DFT results

r²SCAN+U predicts that Zr₂MoO₆ in P-1 has an E_form of -3.17 eV/atom.

r2SCAN predicts that beryllium silicate in P-1 has an average volume per atom of 8.8 Å3/atom. In experiments on Be2SiO4 (R-3), the volume is 8.82 Å³/atom (diffraction).

r2SCAN gives Co₂NbIn in Fm-3m a crystal density of 9.34 g/cm^3, a decomposition energy ΔEd (compound minus competing phases) of -48 meV/atom, a cohesion energy of 4.70 eV/atom and a DOS(EF) of 0.21 per eV per atom.

r2SCAN gives Sc2SbSe in P63/mmc an average volume per atom of 22.9 Å3/atom.

r2SCAN gives Ba₆Mg₂MnSnMo₂O₁₈ in Immm a largest site-resolved magnetic moment of 2.50 Bohr magnetons, a μ0M of 0.00 T and an E(lowest non-FM order) − E(FM) of -2 meV per magnetic atom.

r²SCAN+U predicts that andradite (Ca₃Fe₂Si₃O₁₂) has a bulk modulus of 155 GPa. Experiment gives it a bulk modulus of 159 GPa (andradite (garnet), single crystal, single-crystal X-ray diffraction).

r2SCAN gives Fe₁₄CoGa in Cmmm a bulk modulus of 176 GPa.

r²SCAN+rVV10 predicts that Sc₅SiSe₅ in C2/m has a crystal density of 4.50 g/cm^3, a decomposition energy ΔEd (compound minus competing phases) of 3 meV/atom, a cohesion energy of 5.35 eV/atom and a DOS(EF) of 0.22 per eV per atom.

r²SCAN+U gives the (101) surface of Y₂FeSbO₇ in Imma a specific surface energy of 1.44 J m-2.

r2SCAN predicts that K4Ge3Si16B4 in P-43n has an E_form of -0.07 eV/atom.

r2SCAN predicts that Ge2MoN4 in P-6m2 (temperature: 300, doping: 20) has a complexity factor Nv*K* at an electron doping level of 10²⁰ cm⁻³ and T = 300 K of 2.1, an n-type power factor anisotropy at 300 K (best-axis peak over worst-axis value at the same doping) of 892.6, a complexity factor (p-type, 10²⁰ carriers/cm³, 300 K) of 0.7 and a p-type PF_best/PF_worst at 300 K and the optimal doping for the best axis of 1.6.

r2SCAN gives ScHfTiC₂ in P-3m1 an average volume per atom of 14.3 Å3/atom.

r2SCAN gives Ti4WC5 in I4/m a crystal density of 7.15 g/cm^3, a decomposition energy ΔEd (compound minus competing phases) of 4 meV/atom, a cohesion energy of 7.32 eV/atom and a DOS(EF) of 0.26 per eV per atom.

r2SCAN gives the (130) surface of CaBe2Al2N4 in P4/m an ionization potential (IP) of 4.28 eV.

r2SCAN predicts that Ni₃CoTe₈ in R-3 has a magnetic moment per atom of 0.03 μB per atom.

HSE06 gives MgZnAl2GeTe3 in P21 a theoretical band-gap energy of 1.91 eV.

r2SCAN predicts that V₂W₂O₁₁ in Pnma has a modulus of rigidity (G) of 26 GPa and an E of 58 GPa.

r2SCAN predicts that CuZn₂ScO₄ in P-3m1 has a bulk modulus of 150 GPa.

r2SCAN gives Rh5In6 in Immm a bulk modulus of 147 GPa.

r2SCAN predicts that Ni₇Te in I4/m has an average volume per atom of 12.9 Å3/atom.

r²SCAN+rVV10 predicts that Sr₂₄TcSi₇O₈ in Pm has an average volume per atom of 25.3 Å3/atom.

r2SCAN gives the (001) surface of MgCoGaO₄ in Imma an adsorption energy of H₂O at a cation site of -1.37 eV, an adsorption energy of CO at a cation site of -1.39 eV and a CO adsorption energy minus H₂O adsorption energy on a metal/metalloid cation of -0.02 eV.

r2SCAN predicts that the (113) surface of VW₂CoB₃ in Cmcm (spin-restricted) has a specific surface energy of 3.49 J m-2.

r²SCAN+rVV10 gives the (31-1) surface of PdIn2I8 in C2/m (remark: perhaps lowered by a distortion) a specific surface energy of 0.12 J m-2.

r²SCAN+rVV10 gives Li₂GeSe₃ in P2₁/c an average volume per atom of 22.5 Å3/atom.

HSE06 predicts that TlCd₂O₂(BO₃) in Pbam has a theoretical minimum direct energy gap of 1.85 eV and a theoretical E_gap with SO coupling of 1.84 eV.

r2SCAN gives ScSbO3 in R-3 a modulus of rigidity (G) of 20 GPa and an E of 49 GPa.

HSE06 predicts that Rb₂CaSnO₄ in Pbcn has a theoretical band-gap energy of 4.18 eV.

r²SCAN+U, scaled to measurement gives CaHfGeO₅ in C2/c an Eem(Mn²⁺) from r²SCAN+U of 2.03 eV.

r2SCAN predicts that WIr in P2/m has a crystal density of 20.94 g/cm^3, a decomposition energy ΔEd (compound minus competing phases) of 42 meV/atom, a cohesion energy of 7.80 eV/atom and a DOS(EF) of 0.58 per eV per atom.

HSE06+D3 gives AgCdGaTe₃ in Cm a theoretical band-gap energy of 0.84 eV.

r2SCAN gives the (013) surface of WCoB in Pnma (spin-restricted) a WF of 4.75 eV.